DFT results

Li4Cd2PbSn (R-3m) | PBE | unit-cell edge length a: 4.800 Å | lattice constant c: 23.54 Å | theoretical density: 6.135 g/cm^3 | mean nearest-neighbour (NN) spacing: 2.903 Å
D019 V$_3$Sn | PBEsol | unit-cell edge length a: 5.578 Å | lattice constant c: 4.468 Å | theoretical density: 7.490 g/cm^3 | mean nearest-neighbour (NN) spacing: 2.578 Å [measured: a = 5.694, c = 4.555 Å (diffraction)]
Fe$_3$CoNi$_8$ (P2/m, no. 10), +3% biaxial strain in the (010) plane | LDA | unit-cell edge length a: 5.027 Å | unit-cell parameter b: 3.310 Å | lattice constant c: 7.923 Å | theoretical density: 9.211 g/cm^3 | mean nearest-neighbour (NN) spacing: 2.417 Å | shortest center-to-vertex distance in the Ni coordination polyhedron: 2.418 Å
In3TeSeS (Cm), at 3 GPa | r²SCAN+D3(BJ) | unit-cell edge length a: 19.89 Å | unit-cell parameter b: 3.988 Å | lattice constant c: 9.483 Å | theoretical density: 5.719 g/cm^3 | mean nearest-neighbour (NN) spacing: 2.600 Å | shortest center-to-vertex distance in the In coordination polyhedron: 2.499 Å
Ag$_4$Cu$_3$Al (Pmm2, no. 25), +3% biaxial strain in the (100) plane | r2SCAN | unit-cell edge length a: 2.769 Å | unit-cell parameter b: 9.117 Å | lattice constant c: 4.861 Å | theoretical density: 8.783 g/cm^3 | mean nearest-neighbour (NN) spacing: 2.676 Å | shortest center-to-vertex distance in the Ag coordination polyhedron: 2.711 Å
Mn$_3$Sn (P6$_3$/mmc, no. 194), +1% biaxial strain in the (0001) plane | PBEsol | unit-cell edge length a: 5.421 Å | lattice constant c: 4.225 Å | theoretical density: 8.757 g/cm^3 | mean nearest-neighbour (NN) spacing: 2.508 Å | shortest center-to-vertex distance in the Mn coordination polyhedron: 2.439 Å | longest Mn bond length in the first coordination shell: 2.982 Å
CaPd2P2 (I4/mmm) | r2SCAN | unit-cell edge length a: 4.144 Å | lattice constant c: 9.704 Å | theoretical density: 6.277 g/cm^3 | mean nearest-neighbour (NN) spacing: 2.479 Å [measured: a = 4.138 Å (powder X-ray diffraction)]
germanium selenide, free-standing 2D crystal | LDA | unit-cell edge length a: 3.910 Å | unit-cell parameter b: 4.018 Å | mean nearest-neighbour (NN) spacing: 2.490 Å | separation of the outermost nuclei along the surface normal: 2.622 Å | shortest center-to-vertex distance in the Ge coordination polyhedron: 2.490 Å | longest Ge bond length in the first coordination shell: 2.645 Å
ScSi$_2$NbO$_8$ (I$\bar{4}$m2, no. 119), +3.6% biaxial strain in the (001) plane | PBE | unit-cell edge length a: 6.786 Å | lattice constant c: 5.850 Å | theoretical density: 3.970 g/cm^3 | mean nearest-neighbour (NN) spacing: 1.743 Å | shortest center-to-vertex distance in the Nb coordination polyhedron: 2.148 Å | longest Nb bond length in the first coordination shell: 2.158 Å
ordered WS$_{0.5}$Se$_{1.5}$ (C2/m, no. 12), +2% biaxial strain in the (100) plane | r²SCAN+D3(BJ) | unit-cell edge length a: 26.26 Å | unit-cell parameter b: 3.331 Å | lattice constant c: 5.765 Å | theoretical density: 8.577 g/cm^3 | mean nearest-neighbour (NN) spacing: 2.480 Å | shortest center-to-vertex distance in the Se coordination polyhedron: 2.538 Å
MgLa$_2$Ge$_2$ (P4/mbm, no. 127), -1% uniaxial strain along [110] | PBEsol | unit-cell edge length a: 7.485 Å | lattice constant c: 4.469 Å | theoretical density: 5.934 g/cm^3 | mean nearest-neighbour (NN) spacing: 2.846 Å | shortest center-to-vertex distance in the La coordination polyhedron: 3.085 Å | longest La bond length in the first coordination shell: 3.902 Å [measured: unstrained MgLa2Ge2 (P4/mbm): a = 7.591, c = 4.486 Å (powder X-ray diffraction)]
ordered Ge$_{0.875}$Si$_{0.125}$ (R3, no. 146) | LDA | unit-cell edge length a: 9.659 Å | lattice constant c: 5.932 Å | theoretical density: 5.577 g/cm^3 | mean nearest-neighbour (NN) spacing: 2.414 Å
HfSn$_3$O$_8$ (Pmmm, no. 47) | PBE | unit-cell edge length a: 3.232 Å | unit-cell parameter b: 6.840 Å | lattice constant c: 6.867 Å | theoretical density: 7.248 g/cm^3 | mean nearest-neighbour (NN) spacing: 2.092 Å | shortest center-to-vertex distance in the Hf coordination polyhedron: 2.087 Å
Cs2PdAuF6 (Fm-3m) | PBE | unit-cell edge length a: 9.005 Å | theoretical density: 6.214 g/cm^3 | mean nearest-neighbour (NN) spacing: 2.362 Å
ordered Si$_{3.5}$Ge$_{1.5}$C$_2$ (R3m, no. 160), at 1.5 GPa | rev-vdW-DF2 | unit-cell edge length a: 3.037 Å | lattice constant c: 73.93 Å | theoretical density: 3.902 g/cm^3 | mean nearest-neighbour (NN) spacing: 2.084 Å | shortest center-to-vertex distance in the Si coordination polyhedron: 1.841 Å | longest Si bond length in the first coordination shell: 2.722 Å
LiAg2 (P-62m), -3.6% uniaxial strain along [1-100] | PBE | unit-cell edge length a: 7.585 Å | lattice constant c: 2.901 Å | theoretical density: 7.489 g/cm^3 | mean nearest-neighbour (NN) spacing: 2.679 Å | shortest center-to-vertex distance in the Ag coordination polyhedron: 2.636 Å | longest Ag bond length in the first coordination shell: 2.994 Å